According to DFT-PBE, Pt2TaSi in Pmc21 (+0.75% uniaxial strain along [001]) has a volume of 16 Å³/atom. According to DFT-r2SCAN, ordered InSb0.75P0.25 in P-43m (remark: without LO-TO splitting) has a top optical phonon of 274 cm-1. At the CHGNet 0.3.0 (machine-learned potential) level, Pt in Fm-3m shows a bulk modulus of 237 GPa. As measured, Pt (Fm-3m) has a bulk modulus of 278.3 GPa (fcc). According to DFT-PBEsol, ordered Ta0.5Nb0.5Ru in P4/mmm (biaxially strained by +2.25% in the (001) plane) has a lattice constant a of 3.099 Å, a lattice constant c of 6.598 Å, a density of 12.47 g/cm³, a mean distance to the nearest neighbour of 2.712 Å, a shortest distance from Ta to its first shell of neighbours of 2.679 Å and a longest distance from Ta to its first shell of neighbours of 2.679 Å. At the PET-MAD-S 1.6+D3(BJ) (machine-learned potential) level, ordered GaTe0.25Se0.75 in P-3m1 (+6.75% [11-20]/[0001] shear strain) shows an energy relative to the unstrained cell of 2.853 meV/atom and a shear stress of 0.472 GPa. According to DFT-r2SCAN, Sn2SiC in P-6m2 has a density of states within about 0.2 eV of the Fermi level of 0.361 states/eV per atom and a mean Fermi velocity of 3.824 10⁵ m/s. At the PET-OMat-S+D3(BJ) (machine-learned potential) level, Sr2GaTaO6 (strontium gallium tantalate) in I4/m (biaxially strained by -0.5% in the (001) plane) shows an energy relative to the unstrained cell of 0.489 meV/atom and a mean in-plane stress, positive in tension of -1.281 GPa. According to DFT-HSE06, zincblende iron(II) oxide (remark: not the ground state) has a net moment of 2.0 μB/atom. According to PBE0@PBE, MgO (magnesium oxide) (under 9 GPa) has a calculated band gap of 7.9 eV. Experimentally, MgO (magnesia, Fm-3m) at ambient pressure has a band gap of 7.8 eV. At the DFT-PBEsol level, ScInO3 in R32 (biaxially strained by +3% in the (0001) plane) shows a lattice constant a of 5.558 Å, a lattice constant c of 14.00 Å, a density of 5.527 g/cm³, a mean distance to the nearest neighbour of 2.123 Å, a shortest distance from In to its first shell of neighbours of 2.150 Å and a longest distance from In to its first shell of neighbours of 2.287 Å. According to PBE+D3, NaCl-type indium monotelluride (under 3 GPa) has a volume of 28 Å³/atom. When InTe (Fm-3m) at ambient pressure is measured, the volume is 29.22 Å³/atom (diffraction). According to r2SCAN+rVV10, WSeTe in Pnma has a calculated band gap of 1.0 eV. According to DFT-PBEsol, CuPt-ordered InP0.5As0.5 in R3m has a volume of 27 Å³/atom. At the DFT-PBEsol level, GaSb in Pm-3m shows a volume of 22 Å³/atom. According to DFT-PBE, RbGeBrI2 in Cm (+3.6% uniaxial strain along [001], other dimensions held) has a hole mass (harmonic mean over directions) of 0.359 m_e and a uniaxial stress, positive in tension of 0.406 GPa. At the vdW-DF-cx level, Li8HfO6 in R-3 (under 2.5 GPa) (remark: doubtful) shows a mean electron mass of 1.49 m_e.